First-principles data

Crystal  Symmetry  Case  observed  Theory  Remark  Computed energy band gap [eV]
Al3 Re1 Si2 Zr3  No. 189  -  -  vdW-DF3-opt2  -  0.00
Ir1 Ti3  No. 225  -  Ir1 Ti3 (A15, Pm-3n): band gap 0 eV (a metal, no gap)  r2SCAN meta-GGA  not the ground state  0.00
Ta2NiPt  Pmm2  at 2 GPa  -  HSE03+SOC  -  0.00
Cu2 Ga2 Hf1 Zr1  No. 187  P-6m2 ordering, 50% unlike pairs  -  HSE06 hybrid DFT  -  0.00
C8H18N2Te4  C2/m  at 2 GPa  -  DD-RSH-CAM  -  1.13
YAl2N3  Amm2  -  -  HSE06 hybrid DFT  -  2.33
Ga2AlN2Sb  P3m1  -  -  r2SCAN+SOC  -  0.00
Co1 Ru3 W1  No. 8  ε_[001] = +1%, uniaxial  -  MS1  -  0.00
Mn3Fe2Co2  Fmmm  +1.6% uniaxial strain along [001]  -  r2SCAN meta-GGA  -  0.00
As2 Be1  No. 15  at 8 gigapascals  -  HSE06 hybrid DFT  -  0.96
W3Mo3Ni2  P4mm  +1.5% shear strain between [001] and [110]  -  DFT-LDA  -  0.00
HfSTe  R-3m  -  -  rMS-RPBEl  -  0.00
Lu6 O6 S2 Se1  No. 162  -  -  r2SCAN50  -  6.34
Ge1 Lu1 O6 Te1  No. 149  -  -  DFT (PBEsol)  -  0.00
P  No. 139  -  P (black phosphorus): band gap 0.3 eV (layered)  GW (G₀W₀@PBE)  -  0.00
Cr4 Nb1 Ta11  No. 221  ε_[111] = -2%, uniaxial  -  MS-B86bl  -  0.00
Al1 In1 P1 Sb1  No. 26  -  -  r2SCAN meta-GGA  -  0.82
Ni1 Ru2  No. 63  -  -  HSE06 hybrid DFT  -  0.00
Al2 Co1 Ru2  No. 139  -  -  AM05  -  0.00
Br2 Cl4 S1 Tl2  No. 139  in the Tl2SeCl4Br2 lattice  -  HSE06 hybrid DFT  -  2.61
F6 Li2 Pt1  No. 225  -  -  r2SCAN meta-GGA  -  2.91
Cd1 O4 Pb2 Zn1  No. 44  at 7.5 gigapascals  -  HSE06 hybrid DFT  -  2.02
RuCo5Cu2  Immm  +1.5% shear strain between [001] and [100]  -  LDA (VWN)  -  0.00
F6 Hf1 Mn1  No. 225  collinear uudd ordering  -  LDA+U  -  4.36
Pd5Zn3  Cmmm  +3% biaxial strain in the (010) plane  -  HSE06 hybrid DFT  -  0.00
O5 P1 Rb1 Ti1  No. 33  at 5 gigapascals  O5 P1 Rb1 Ti1 (Pna21) at ambient pressure: optical gap 3.44 eV (along a, polarized transmission)  DFT (PBEsol)  -  3.27
La10Ag8ZnAu  I4/mmm  -  -  HISS  -  0.00
Ge1 Te2 Zn1  No. 123  -  -  HSE06 hybrid DFT  -  0.00
As4 Zr3  No. 220  ε_[001] = -2.4%, uniaxial  -  rSCAN  -  0.00
greenockite (CdS)  -  ε_biax = +2% in the (10-10) plane  unstrained CdS (hexagonal, P63mc): band gap 2.42 eV  DFT (PBEsol)  -  0.93
Ti5Mo4Al  P4/mmm  -  -  r2SCAN+SOC  -  0.00
Pd2 Si2 Ti1 Zr1  No. 160  -  -  HSE06 hybrid DFT  -  1.10